tetragonal Cu2AgInTiSe4 [P-42m]
functional: PET-OMat-S (machine-learned potential)
V/N: 26.0 Å3/atom

BaCaCd4As4 [Cmmm]
functional: SCAN
V/N: 25.1 Å3/atom

rhombohedral Mg3ZnV2O8 [R-3m]
functional: DFT-HSE06
largest atomic spin magnetic moment: 1.094 μ_B

NbMnPtAl [F-43m]
functional: DFT-r2SCAN
V/N: 15.5 Å3/atom

K2CuCoH6 [P-3m1]
functional: DFT-PBEsol
average electron effective mass: 0.80 m₀

tetragonal Cr3Pt5 [P4/mmm], at the lattice parameters of V3Pt5
functional: DFT-PBEsol
electronic density of states near the Fermi level (within about 0.2 eV): 1.039 states/eV per atom
spin polarization P close to the Fermi level: 6.47 %
largest atomic spin magnetic moment: 0.430 μ_B

Li3CrH6 [C2/m]
functional: DFT-r2SCAN
Debye characteristic temperature from elastic data: 591.5 K

orthorhombic In2Ga3As5 [Imm2], +3% (001) biaxial strain
functional: DFT-HSE06
calculated lowest direct bandgap: 0.440 eV
observed: Ga0.6In0.4As (alloy, F-43m): band gap = 0.9 eV (polycrystal, direct, n-type, extrapolated to 0 K, optical absorption)

hexagonal Pt2Co3In3 [P-62m]
functional: optPBE-vdW
total magnetic moment per atom: 0.48 μB per atom

hexagonal Ti4InAs3 [P63/mmc], +2% (11-20) biaxial strain
functional: mBEEF
calculated band-gap energy: 0.00 eV

tetragonal AgNaAl2Te4 [I-4]
functional: DFT-HSE06
calculated lowest direct bandgap: 2.386 eV

rhombohedral Na2InBiI6 [R3], (0001) in-plane biaxial strain of +1%, no out-of-plane cell relaxation
functional: DFT-r2SCAN
remark: doubtful: the result may have an error that comes from the set-up or the analysis
average electron effective mass: 0.88 m₀

hexagonal V3Ir3Ge2Si [P-62m], at the lattice parameters of Nb3Ir3Ge2Si
functional: r2SCAN-L
electronic density of states near the Fermi level (within about 0.2 eV): 0.522 states/eV per atom
spin polarization P close to the Fermi level: 23.31 %
largest atomic spin magnetic moment: 1.735 μ_B

BaCdSn2O6 [R32]
functional: DFT-HSE06
V/N: 13.2 Å3/atom

Hf4C2AsSe [P-6m2]
functional: DFT-r2SCAN
formation enthalpy: -1.26 eV per atom

MnO [R-3m]
functional: DFT-PBEsol
largest atomic spin magnetic moment: 3.977 μ_B
observed: ordered moment = 4.61 μB (for Mn, 2 K, neutron powder diffraction)